Q: What does DFT-r2SCAN give for the (2-1-12) surface of LaGaTeO6 (P312)?
A: The VBM depth below vacuum is 6.89 eV.

Q: What does r2SCAN+U give for ZnCrP₂O₇ (P1̄)?
A: The formation energy from the elements is -2.31 eV per atom.

Q: What does DFT-r2SCAN give for CaLa₄Si₃O₁₃ (P3̄)?
A: The magnetic moment per atom is 0.00 μ_B/atom.

Task: estimate the DFT-r2SCAN result for CdAlSbTe (Pmn2₁).
Answer: calculated direct gap Eg^dir 1.49 eV

Task: estimate the r2SCANh result for DyOF (R3̄m).
Answer: low-frequency dielectric constant 11.8

Task: estimate the optB86b-vdW result for Pt₃Se₄ (R3̄m).
Answer: volume 20.1 Å^3/atom

Q: What does DFT-r2SCAN give for Sr₂CeO₄ (Pbam)?
A: The bulk modulus is 103 GPa.

Task: estimate the r2SCANh result for Bi₂TeO₆ (Cmce) (remark: without LO-TO splitting).
Answer: maximum zone-center phonon frequency (no LO-TO splitting) 845 cm⁻¹

Q: What does r2SCAN with the coupling to phonons give for antiperovskite La₃InO (Pm3̄m) (spin-orbit: if heavy)?
A: The Sommerfeld coefficient γ (r2SCAN, SOC-corrected where applicable) is 7.89 mJ/(mol K²).

Q: What does r2SCAN+U give for ZnNiGe2O6 (C2/c)?
A: The magnetic moment per atom is 0.00 μ_B/atom.

Q: What does r2SCANh give for cubic In₂O₃?
A: The calculated energy band gap is 2.49 eV.
Experiment gives it a band gap of 2.9 eV (bixbyite).

Q: What does DFT-HSE06 give for olivine-type Mg₂SnS₄?
A: The calculated energy band gap is 3.24 eV.
Measurements on Mg2SnS4 (Pnma) find a band gap of 2.05 eV (orthorhombic, approximate).

Task: estimate the phonons at Γ and the response to a field (r2SCAN) result for Ba₅In₄Te₄S₇ (Imm2).
Answer: static dielectric constant used in AMSET 12.1 and effective PO phonon energy ħω_PO 20 meV

Q: What does r2SCAN+U+rVV10 give for MgNiF6 (R-3)?
A: The bulk modulus is 53 GPa.

Q: What does r2SCANh give for ordered AgGaSe₁.₅S₀.₅ (C2)?
A: The calculated energy band gap is 1.68 eV.

Q: What does r2SCAN+U give for LiNi₃AlO₅ (C2/m)?
A: The r2SCAN+U BTE phonon MFP at 50% thermal conductivity accumulation at room temperature is 51.5 nm and the four-phonon scattering fraction for heat-carrying modes at room temperature from the Boltzmann transport equation with r2SCAN+U is 10.0 %.

Task: estimate the DFT-r2SCAN result for Cd₂ZnSe₂S (Cmc2₁).
Answer: volume 25.4 Å^3/atom

Task: estimate the r2SCAN+rVV10 result for Cd₃Te₂Se (Cc).
Answer: volume 32.4 Å^3/atom

Q: What does DFT-r2SCAN give for the L12 FePd₃(111) surface (Pm3̄m)?
A: The workfunction is 4.92 eV.

Q: What does the Bethe-Salpeter equation (on r2SCAN's bands) give for BrF3 (Cmc21)?
A: The S1 exciton binding energy (BSE) is 3.162 eV, the ΔEST is 955.7 meV, the oscillator strength of the first bright exciton along its strongest polarization direction is 1.42 per nm³, the total oscillator strength of the first bright excitonic transition is 0.47 per nm³, the energy difference ΔE between the first non-dark singlet state and the lowest singlet state is 45 meV and the energy of the first bright exciton relative to the lowest singlet exciton is 2227 meV.

Q: What does DFT-PBEsol give for the TbScTe(101) surface (P4/nmm)?
A: The surface energy γ is 1.07 J/m2.

Q: What does r2SCAN+rVV10 give for ordered In₀.₇₅Ga₀.₂₅P (I4̄2m)?
A: The mass density is 4.65 g/cm3, the decomposition energy ΔEd (compound minus competing phases) is 11 meV atom⁻¹ and the cohesive energy per atom is 3.53 eV per atom.

Task: estimate the DFT-HSE06 result for Ga₂SiO₅ (I4₁/amd).
Answer: calculated direct gap Eg^dir 5.78 eV

Task: estimate the DFT-r2SCAN result for CuAlBr4 (P-42c).
Answer: magnetic moment per atom 0.00 μ_B/atom

Q: What does r2SCAN+rVV10 give for K₂SnSe₃ (P1̄)?
A: The bulk modulus is 17 GPa.

Q: What does DFT-r2SCAN give for Hf₂Mn₃Ir (P6₃/mmc)?
A: The mass density is 12.42 g/cm3, the decomposition energy ΔEd (compound minus competing phases) is 23 meV atom⁻¹, the cohesive energy per atom is 5.39 eV per atom and the D(EF) is 0.68 per eV per atom.

Task: estimate the evGW0 result for Hg₂CdTe₂S (Cmc2₁).
Answer: calculated energy band gap 0.74 eV

Task: estimate the the Bethe-Salpeter equation for an X-ray absorption spectrum (on r2SCAN's bands) result for NaSr₃NbO₆ (R3̄c).
Answer: BSE absorption cross-section at the first O K-edge peak 1.40 Mb

Task: estimate the DFT-r2SCAN result for Co₅Al₆ (P3̄m1).
Answer: calculated energy band gap 0.00 eV

Task: estimate the DFT-r2SCAN result for Sr5Ta4O15 (P-3c1).
Answer: calculated energy band gap 3.94 eV
When Sr5Ta4O15 (P-3m1) is measured, the band gap is 4.51 eV (powder, optical absorption).

Task: estimate the HSE06+D3 result for zincblende CdTe.
Answer: volume 33.5 Å^3/atom
When CdTe (F-43m) is measured, the volume is 34.01 Å³/atom (diffraction).

Task: estimate the DFT-r2SCAN result for Ta7(P2O7)8 (P-1) (remark: the magnetic order is undecided).
Answer: magnetic moment per atom 0.04 μ_B/atom